Calculated properties

Ac1 Co1 O6 Sb1 (space group C2, monoclinic) by r2SCAN+U → volume 13.6 Å³ per atom
K1 Na1 O4 Ru1 (space group P21/m, monoclinic) by r²SCAN → volume 17.1 Å³ per atom
Mg1 Mn1 O6 Te1 (space group P-31c, trigonal) by r2SCAN+U → volume 10.8 Å³ per atom
Br6 Cu1 Ir1 K1 (space group C2, monoclinic) by r2SCAN+rVV10 → volume 29.5 Å³ per atom
In3 La2 Ru1 (space group P63/mmc, hexagonal) by r²SCAN → volume 24.4 Å³ per atom
Ge1 La6 Sn2 Te3 (space group C2/m, monoclinic) by r2SCAN+rVV10 → volume 34.2 Å³ per atom
Ag3 Bi3 Mn1 Se8 (space group R-3m, rhombohedral) by r2SCAN+rVV10 → volume 24.9 Å³ per atom
Co2 Pt3 V1 (space group Cmmm, orthorhombic) by r²SCAN → volume 13.7 Å³ per atom
Ag4 Ga3 La2 Zn1 (space group P-4m2, tetragonal) by r²SCAN → volume 21.1 Å³ per atom
As1 Ca1 Zn1 (space group C2/m, monoclinic) by r²SCAN → volume 21.0 Å³ per atom
platinum silicide (PtSi) (space group Cmcm, orthorhombic) by r²SCAN → volume 16.1 Å³ per atom; vs experimental value: PtSi (Pnma): volume = 14.95 Å³/atom (diffraction)
ZrVNi (space group Imma) by r²SCAN → volume 15.3 Å³ per atom